DFT results

LDA predicts that a sheet of ScBiSe2Te (two layers, parallel, Te over a deeper Se) (remark: doubtful) has an ionisation energy of 4.1 eV.

PET-OMat-S (machine-learned potential) gives ThAu (Cmcm, orthorhombic) a formation enthalpy of -0.6 eV per atom.

PBE+D3 predicts that an atomically thin sheet of indium(II) sulfide (InS) (two layers, parallel, S over In) has a theoretical minimum direct band gap of 1.404 eV.

rev-vdW-DF2 gives a sheet of MoSSe (two layers, parallel, S over Mo) a bilayer binding energy of 0.361 J m⁻².

PET-MAD-S 1.6 (machine-learned potential) predicts that LiAg3 (P6_3/mmc, hexagonal) has a formation enthalpy of -0.1 eV per atom.

PBE+D3(BJ) predicts that an atomically thin sheet of ZrSSe (two layers, parallel, Se over Zr) (remark: doubtful) has an ionisation energy of 5.7 eV.

PET-OMAD-S (machine-learned potential) gives rock-salt magnesium selenide (Fm-3m, cubic) a mean atomic volume of 20 Å³ per atom.

PBEsol predicts that Mn2Fe2CoNi (P4mm, tetragonal) (2 + 2 superlattice) has a magnetization M of 2.0 Bohr magnetons per atom.

PBE predicts that AlGaAsSb (Pm) (1 + 1 superlattice) has a calculated density of 4.532 g cm⁻³, an average distance from each atom to its closest neighbor of 2.542 Å, a lattice parameter a of 7.325 Å, a cell parameter along the b axis of 4.239 Å, a c of 7.336 Å and a lattice parameter β (conventional cell) of 109.3 °.

r2SCAN+rVV10 predicts that an atomically thin sheet of boron nitride (BN) (two layers, turned 180°, N over B) has a conduction band minimum below the vacuum level of 1.0 eV.

PBE predicts that Sc2TaNbO8 (Pmma) (2 + 2 superlattice) has a mean atomic volume of 12 Å³ per atom.

BLYP gives rhombohedral LaAlO3 (R-3c) a mean atomic volume of 12 Å³ per atom. As measured, it has a volume of 11.05 Å³/atom (diffraction).

LDA gives Cu2NiSn (Cmcm, orthorhombic) a D(E) averaged from about 0.4 eV below to about 0.4 eV above EF of 0.423 states/eV per atom.

r²SCAN predicts that MoB2 (P63/mmc) has a D(E) averaged from about 0.4 eV below to about 0.4 eV above EF of 0.248 states/eV per atom.

r²SCAN gives HfTiN2 (P-3m1) (remark: doubtful: it includes the strain energy of another functional's geometry) a formation enthalpy of -1.7 eV per atom.

B3PW91 gives Sn4S2SeTe (Pm, monoclinic) a theoretical energy band gap of 1.2 eV.

PBE+D3(BJ) predicts that an atomically thin sheet of molybdenum(IV) selenide (MoSe2) (two layers, parallel, Se over Se) has an ionisation energy of 5.3 eV.

revPBE predicts that InGaAl2O6 (Cm, monoclinic) (1 + 1 superlattice) has a theoretical energy band gap of 2.3 eV.

PBEsol+D3(BJ) predicts that Ga3SbPAs (Pm, monoclinic) (2 + 2 superlattice) has a formation enthalpy of -0.2 eV per atom.

RPBE predicts that TaSnS2 (P63/mmc) (remark: doubtful: it includes the strain energy of another functional's geometry) has a formation enthalpy of -0.7 eV per atom.

SevenNet-l3i5 (machine-learned potential) predicts that CeLaTa2SeS (P4mm) (1 + 1 superlattice) has a formation enthalpy of -0.7 eV per atom.

r²SCAN predicts that LaRhAs (I4_1md, tetragonal) has a D(E) averaged from about 0.4 eV below to about 0.4 eV above EF of 0.545 states/eV per atom.

PBE+D3(BJ) predicts that a sheet of WS2 (two layers, turned 180°, S over S) has an ionisation energy of 5.5 eV.

r²SCAN gives TiMoSiGe (P3m1) (1 + 1 superlattice) a formation enthalpy of -0.3 eV per atom.

PET-OMat-S (machine-learned potential) gives Ag2InSn (P2/c, monoclinic) (2 + 2 superlattice) a mean atomic volume of 22 Å³ per atom.

r²SCAN predicts that an atomically thin sheet of TiSSe (two layers, turned 180°, Se over Se) has a D(E) averaged from about 0.2 eV below to about 0.2 eV above EF of 0.196 states/eV per atom.

PBEsol predicts that Hf2MoWN4 (P-6m2, hexagonal) (1 + 1 superlattice) has a formation enthalpy of -1.0 eV per atom.

PBE+D3(BJ) gives an atomically thin sheet of Bi2SeTe2 a lattice parameter a of 4.262 Å, an average distance from each atom to its closest neighbor of 3.047 Å and a thickness between the outermost atoms of 7.271 Å.

PBE gives FeCoPt2Pd2Ni2 (Pmmm, orthorhombic) (2 + 2 superlattice) an avg. distance from Co to its 12 NNs of 2.673 Å.

PBEsol gives Ga2InN3 (P3m1) a mean atomic volume of 13 Å³ per atom.

WC gives Heusler LiAg2Sn (Fm-3m, cubic) a D(E) averaged from about 0.4 eV below to about 0.4 eV above EF of 0.227 states/eV per atom.

mBJ gives ordered GaP0.75As0.25 (Amm2, orthorhombic) a hole effective mass (harmonic mean over directions) of 0.253 m_e.